DFT results

With PBE0, we obtain for Al1 In2 N4 Sc1 [Cm] a theoretical bandgap energy of 2.84 eV. With PBE, we obtain for Ag11 Cu1 Sn4 [Fmm2] (-1.5% equibiaxial strain in (010)) a D(E) averaged from about 0.4 eV below to about 0.4 eV above E<sub>F</sub> of 0.260 states/eV per atom, an energy difference ΔE with respect to the unstrained lattice of 2.613 meV atom⁻¹ and an average of the two in-plane principal stresses (tension taken as positive) of -1.421 GPa. With r2SCAN+D3(BJ), we obtain for Mg1 O2 Zn1 [P3m1] (remark: doubtful: it includes the strain energy of another functional's geometry) a ΔE relative to C2 of -17.55 meV atom⁻¹. With PBEsol, we obtain for B2 AuZn [Pm-3m] (external pressure of 5 GPa) a mean atomic volume of 14.8 Å3/atom. Experiment gives AuZn (Pm-3m) at ambient pressure a volume of 15.48 Å³/atom (diffraction). With HSE06, we obtain for a 2D sheet of Cl1 Sc1 Te1 (cell parameters taken from GaTeCl) a theoretical E<sub>g</sub> (direct) of 2.921 eV. Calculations on In2 N7 Sc5 [R-3m] ((0001) plane strained biaxially by +2.25%, remaining dimensions unchanged) with PBE yield a harmonic average of the effective mass of holes over crystal directions of 0.575 m_e, an energy difference ΔE with respect to the unstrained lattice of 16.83 meV atom⁻¹ and an average of the two in-plane principal stresses (tension taken as positive) of 9.778 GPa. Calculations on Ge3 Si1 [P3m1] (under uniaxial strain of -1.2% in the [1-100] direction) with PBE yield a theoretical bandgap energy of 0.00 eV. Calculations on N2 O1 Si2 [Cmc2<sub>1</sub>] with SevenNet-0 (machine-learned potential) yield a mean atomic volume of 12.2 Å3/atom. In the lab, it shows a volume of 11.70 Å³/atom (diffraction). With PBE+D3(BJ), we obtain for BiSbSTe2 [R3m] (-1% biaxial strain in the (0001) plane) a softest optical mode frequency at q = 0 (negative if unstable) of 47.50 cm⁻¹. Calculations on Ag1 F6 Ge1 [P-1] with SevenNet-l3i5 (machine-learned potential) yield a mean atomic volume of 14.3 Å3/atom. Calculations on Ga1 Hg1 [P2<sub>1</sub>3] (under uniaxial strain of +1% in the [001] direction) with PBE yield a crystallographic density D<sub>x</sub> of 9.667 g/cm³, an average nearest-neighbour interatomic distance of 2.960 Å, a shortest Ga nearest-neighbour distance of 2.960 Å, a distance from Ga to its farthest first-shell neighbor of 3.572 Å and an average lateral strain of -0.578 %. With MACE-MPA-0+D3(BJ) (machine-learned potential), we obtain for Al1 As4 B3 [P-6m2] a mean atomic volume of 21.4 Å3/atom. Calculations on wurtzite AlN [P6<sub>3</sub>mc] with r²SCAN yield a harmonic average of the effective mass of holes over crystal directions of 0.672 m_e. Calculations on O5 V1 W1 [I4mm] with LDA yield a D(E) averaged from about 0.2 eV below to about 0.2 eV above E<sub>F</sub> of 0.313 states/eV per atom. Calculations on zinc blende SiC (+1.5% equibiaxial strain in (111)) with GW (G0W0 from PBE) yield a theoretical E<sub>g</sub> (direct) of 5.435 eV. As measured, unstrained SiC (3C, F-43m) has a smallest direct gap of 6.0 eV (298 K). With PET-MAD-S 1.6 (machine-learned potential), we obtain for As1 Cd3 Sb1 [Cmme] (external pressure of 1.5 GPa) a mean atomic volume of 27.0 Å3/atom.